Simulation summary

hexagonal lanthanum oxysulfide, -1.2% (112̄0) biaxial strain
functional: PBEsol
average volume per atom: 18.9 Å³/atom
experiment: unstrained La2O2S (P-3m1): volume = 19.70 Å³/atom (diffraction)

CoNiZnSn [P4mm], +2.4% biaxial strain in the (001) plane
functional: PET-OMat-S (machine-learned potential)
average volume per atom: 14.2 Å³/atom

ordered MnSe₀.₅Te₀.₅ [P6̄m2]
functional: AM05
remark: doubtful
DOS within ~0.2 eV of E_F: 0.228 states/eV per atom

NbWTe₄ (niobium tungsten telluride), ultrathin sheet
functional: PBE
DOS within ~0.2 eV of E_F: 0.662 states/eV per atom

ordered PbZr₀.₅Ti₀.₅O₃ [P4/mmm], keeping the Ba₂ZrTiO₆ lattice
functional: PBEsol
remark: without LO-TO splitting
maximum zone-center phonon frequency (no LO-TO splitting): 742 cm-1

Sr₂BiNbO₆ (strontium bismuth niobium oxide) [P4/mmm]
functional: PBEsol
remark: doubtful: it includes the strain energy of another functional's geometry
formation energy from the elements: -2.35 eV per atom

ordered Co₂Si₀.₇₅Ge₀.₂₅ [Pm]
functional: PBE
total magnetic moment per atom: 0.26 μB/atom

Ti₂NbCN₂ [Imm2], keeping the Zr₂NbCN₂ lattice
functional: PBEsol
calculated band gap: 0.00 eV